| Formula | Symmetry | Case | Functional | Remark | Result | observed |
|---|---|---|---|---|---|---|
| Pb4 Sn1 Te5 | C2/m | neutral Sn-on-Te antisite defect (next to 5 Pb and 1 Sn), supercell size: 30 atoms, reference: pure elements | PET-OMat-S (machine-learned potential) | - | defect formation enthalpy ΔH_f 1.78 eV | - |
| S1 Sb4 Se2 Te3 | Cm | - | r²SCAN+D3(BJ) | doubtful: the gap is so narrow that the bands may be inverted | directionally averaged hole effective mass (harmonic mean) 0.174 m_e | - |
| Cd1 Hg1 S4 Zn2(11-20) surface | P3m1 | film thickness 4.0 Å | vdW-DF-cx | - | E_vac − E_CBM 3.42 eV | - |
| Ag1 Al5 Cu4 | C2/m | neutral vacant Cu site (11-fold site), supercell size: 30 atoms, reference: pure elements | DFT (PBEsol) | doubtful: it includes the strain energy of another functional's geometry | defect formation enthalpy ΔH_f 1.07 eV | - |
| Mo5 Ti1(101) surface | P4/mmm | film thickness 9.0 Å | MACE-MPA-0 (machine-learned potential) | - | γ_surf 3.06 J m-2 | - |
| Al1 As4 Ga3 | P-4m2 | neutral vacant Ga site (site 2 of 2), +1% biaxial (001) strain, 32-atom supercell, elemental reference states | PET-OMAD-S (machine-learned potential) | - | defect formation enthalpy ΔH_f 3.18 eV | - |
| Ru2 Si1(001) surface | Pnma | film thickness 7.4 Å | DFT (PBE) | - | work function φ 4.50 eV | - |
| zinc blende HfC(110) surface | F-43m | film thickness 5.3 Å | DFT (PBE) | doubtful: it includes the strain energy of another functional's geometry | γ_surf 2.02 J m-2 | HfC (phase not stated): mean surface energy 2.13 J/m² (1723 K, multiphase equilibrium) |
| S4 Se2 Sn3 | Cm | free-standing 2D crystal, N = 2 layers | PBE+D3(BJ) | - | calculated energy band gap 0.91 eV | - |
| L21 Ru2FeSn(110) surface | - | film thickness 6.5 Å | DFT (r2SCAN) | - | net spin moment 1.11 Bohr magnetons per atom | - |
| Ba1 Pb1 S4 Sn2 | C2/m | - | DFT (PBEsol) | doubtful | directionally averaged hole effective mass (harmonic mean) 0.274 m_e | - |
| Ge1 Pd2 Si1 | Pmn2_1 | - | DFT (PBEsol) | - | N(E) within ~0.2 eV of E_F 0.251 states/eV per atom | - |
| S2 V1 | P-3m1 | Sb at the S position, dopant: Sb, 12.5% | PBE+D3(BJ) | - | a-axis lattice constant 3.166 Å; lattice parameter c 5.651 Å; doped-site bond distance d_avg, averaged over the 3 nearest neighbours 2.745 Å; relative change in volume per atom 2.537 % | - |
| Nb1 S3 Se1 Sn1 | Pm | - | PBE+D3(BJ) | - | formation enthalpy -0.72 eV/atom | - |
| HfZr2CN2 | P-3m1 | P substituting for C, 1 in 4 | DFT (PBE) | - | N(E) within ~0.4 eV of E_F 0.300 states/eV per atom | - |
| Hg1 Se1(10-10) surface | P3_221 | film thickness 8.7 Å | DFT (PBE) | - | nearest-neighbor distance averaged over all atoms 2.520 Å; geometric slab thickness excluding atomic radii 8.485 Å; minimum nearest-neighbour distance 2.483 Å | - |
| In1 N5 Sc4(110) surface | I4/mmm | film thickness 6.8 Å | DFT (PBE) | - | ionisation energy 3.83 eV | - |
| Nb2 S4 Se4 Sn1 W1 | Pmm2 | - | PET-OMAD-S (machine-learned potential) | doubtful: it includes the strain energy of another functional's geometry | formation enthalpy -0.64 eV/atom | - |
| B2 Os2 Th1 | Fddd | La at the Th position, sublattice concentration 1/6 | DFT (r2SCAN) | - | N(E) within ~0.4 eV of E_F 0.295 states/eV per atom | - |
| MoCr2Si6 | C222 | - | PBE+rVV10L | - | calculated minimum direct energy gap 0.417 eV | - |
| rutile ZnF2 | - | +1.6% biaxial strain in the (001) plane | DFT (PBE) | - | a-axis lattice constant 4.880 Å; lattice parameter c 3.131 Å | unstrained ZnF2 (P42/mnm): a = 4.703, c = 3.134 Å (296 K) |
| α′-CoFe(110) surface | - | film thickness 7.9 Å | DFT (PBEsol) | - | N(E) within ~0.2 eV of E_F 0.676 states/eV per atom; spin polarization P close to the Fermi level -56.54 %; largest atomic spin magnetic moment 2.843 μ_B | - |
| Co1 Ru3(001) surface | C2/m | film thickness 13.7 Å | DFT (PBEsol) | - | work function φ 4.95 eV | - |
| Mn1 Na1 P1 | P4/nmm | S at the P position, dopant: S, 25% | DFT (r2SCAN) | - | N(E) within ~0.4 eV of E_F 0.523 states/eV per atom; spin polarization P close to the Fermi level -13.05 %; total spin moment m_s of the cell 9.23 μ_B; largest atomic spin magnetic moment 2.328 μ_B | - |
| SrAl2Si2 | P-3m1 | (11-20) surface, 12.5 Å film | PBE+D3 | - | E_vac − E_CBM 3.43 eV | - |
| Ga4AlSb5 | Imm2 | (100) surface, 6.6 Å film | DFT (PBE) | - | E_vac − E_CBM 4.52 eV | - |
| Ge5 N8 Si1 | Pm | neutral vacant N site (site 1 of 8), simulation box of 28 atoms | DFT (PBE) | doubtful: the moment doesn't fit the electron count, so bands are partly filled on this k-mesh | total spin moment m_s of the cell 0.851 μ_B; largest atomic spin magnetic moment 0.100 μ_B | - |
| Fe1 Mn1 V2 | P4/mmm | - | DFT (r2SCAN) | doubtful | N(E) within ~0.4 eV of E_F 0.737 states/eV per atom; spin polarization P close to the Fermi level 21.41 %; largest atomic spin magnetic moment 2.236 μ_B | - |
| C1 Ga1 Ta2 | - | thin (10-10)-oriented layer, thickness: approx. 8 Å, indexing: ordered cell, substitution: In for outermost Ga | DFT (PBE) | - | work function φ 4.17 eV | - |
| Ge2 Si2 Ti1 Zr1 | C2 | - | PET-OMAD-S (machine-learned potential) | - | volume per atom 15.9 Å³ per atom | - |
| Ga4 In2 La1 | Cmm2 | - | PET-OMat-S (machine-learned potential) | - | frequency of the highest optical mode at Γ in the computed cell 206.4 cm-1 | - |
| Be3 S1 Se2 Te1 Zn1(010) surface | Cm | film thickness 3.8 Å | DFT (LDA) | doubtful: it includes the strain energy of another functional's geometry | γ_surf 1.01 J m-2 | - |